Calculated properties

[PBE] HfReS2Se2 (space group P-6m2, No. 187), -1.2% biaxial strain in the (0001) plane: theoretical band gap = 0.00 eV
[HSE06@PBE] HfZrS4 (hafnium zirconium sulfide), 2D form, +2.4% uniaxial strain along a shortest lattice vector: theoretical band gap = 2.22 eV
[LDA] TiO2 (titanium oxide) (space group P4_2/nmc, No. 137), at 8 GPa: theoretical band gap = 2.34 eV; vs experiment: TiO2 (anatase, I41/amd) at ambient pressure: band gap 3.2 eV
[HSE06@PBE] AlSbO4 (space group P21), at 1.5 GPa: theoretical band gap = 4.51 eV
[PBEsol] V2WCN2 (space group Amm2, No. 38), +3% biaxial strain in the (001) plane: theoretical band gap = 0.00 eV
[PBE0] Li6NBr3 (space group Fm-3m, No. 225): theoretical band gap = 4.15 eV
[PBEsol] Zr-Cd compound ZrCd2 (space group P6_3/mmc, No. 194): theoretical band gap = 0.00 eV
[PBEsol] Na3Li3CdBr8 (sodium lithium cadmium bromide) (space group C2/m, No. 12): theoretical band gap = 3.28 eV
[PBEsol] Re-Rh compound ReRh3 (space group P6_3/mmc, No. 194): theoretical band gap = 0.00 eV
[HSE03] BaTiTe2H2 (space group Pmm2, No. 25), +2.25% biaxial strain in the (100) plane: theoretical band gap = 0.35 eV
[optB88-vdW] hexagonal Na3Bi (space group P6_3/mmc, No. 194): theoretical band gap = 0.00 eV; vs experiment: Na3Bi (P63/mmc): band gap 0.3 eV (film, 2 layers, 5 K, scanning tunnelling spectroscopy)
[HSE06] SnGeSi6 (space group Pm, No. 6) (remark: doubtful: the step to a band edge, which was taken from another method's bands, may not hold here): theoretical band gap = 0.82 eV
[LDA] Mg2CdZnO4 (magnesium cadmium zinc oxide) (space group P3m1, No. 156), +6.75% shear strain between [1-100] and [0001]: theoretical band gap = 0.83 eV
[PBE] Hf3ZrO8 (hafnium zirconium oxide) (space group I-42m, No. 121): theoretical band gap = 4.51 eV
[PBE] WMoS3Se (space group P3m1, No. 156), -1.6% biaxial strain in the (0001) plane: theoretical band gap = 0.56 eV
[PBE0@PBE] elpasolite Cs2LiLaCl6 (remark: doubtful: the result may have an error that comes from the set-up or the analysis): theoretical band gap = 9.00 eV